First-principles data

At the r²SCAN+rVV10 level, HgSbAs (P3m1, #156) shows a formation energy per atom of 0.05 eV per atom. According to DFT-r2SCAN, Mo8Zn56N (F-43m) (no spin) has a formation energy per atom of 0.02 eV per atom. At the r²SCANh level, Cd2ZnSe3 (Imm2, #44) shows a formation energy per atom of -0.83 eV per atom. According to r²SCAN+rVV10, Sm2In3Sn3 (Pmmm, #47) has a formation energy per atom of -0.58 eV per atom. According to r²SCAN+U, Sc2V4O9 (C2/c) has a formation energy per atom of -2.96 eV per atom. At the DFT-r2SCAN level, Zr2TcAl (P4/mmm, #123) shows a formation energy per atom of -0.51 eV per atom. At the r²SCAN+rVV10 level, silicon disulfide (SiS2) (P2_1/c, #14) shows a formation energy per atom of -0.75 eV per atom. In experiments on SiS2 (Ibam), the formation enthalpy is -250 kJ/mol (298 K, thermochemical tables). According to r²SCAN+rVV10, BaAg2S2 (P-3m1, #164) (non-spin-polarized) has a formation energy per atom of -1.05 eV per atom. According to vdW-DF-cx, Ta2CSe2 (P-3m1, #164) has a formation energy per atom of -0.86 eV per atom. At the r²SCAN+D4 level, AgTa2F12 (P-1) shows a formation energy per atom of -3.08 eV per atom. According to DFT-r2SCAN, Sc4Se3S2 (C2/m, #12) has a formation energy per atom of -2.02 eV per atom. According to r²SCAN+rVV10, LiZn3Ga (Cmcm, #63) has a formation energy per atom of -0.12 eV per atom. At the DFT-r2SCAN level, Ru4Ir3 (P6_3/m, #176) shows a formation energy per atom of -0.04 eV per atom. According to r²SCAN+rVV10, monocalcium aluminate (CaAl2O4) (P2_1, #4) has a formation energy per atom of -3.36 eV per atom. Experiment gives CaAl2O4 (orthorhombic) a formation enthalpy of -2326 kJ/mol. According to DFT-r2SCAN, La3Ir2B2N3 (I4/mmm, #139) has a formation energy per atom of -1.30 eV per atom. According to DFT-r2SCAN, CrNb3S6 (P6_322, #182) has a formation energy per atom of -1.32 eV per atom. According to r²SCANh, Cu2MoO4 (Fddd, #70) has a formation energy per atom of -1.36 eV per atom. At the DFT-r2SCAN level, Mg15TaSi16O48 (Cm, #8) shows a formation energy per atom of -2.73 eV per atom. According to r²SCAN+rVV10, Rb5TlSe4 (P2_1/m, #11) has a formation energy per atom of -1.12 eV per atom. According to r²SCAN+rVV10, Ni3Zn (Pm-3m, #221) has a formation energy per atom of -0.11 eV per atom. At the r²SCAN+rVV10 level, BaCuGa2 (Cmcm) shows a formation energy per atom of -0.42 eV per atom. At the DFT-r2SCAN level, CaNi5 (P6/mmm, #191) shows a formation energy per atom of -0.08 eV per atom. According to r²SCAN+rVV10, Sr2Ta2O7 (Cmcm) has a formation energy per atom of -3.38 eV per atom. According to DFT-r2SCAN, ScHf44B90 (Cmmm, #65) has a formation energy per atom of -1.07 eV per atom.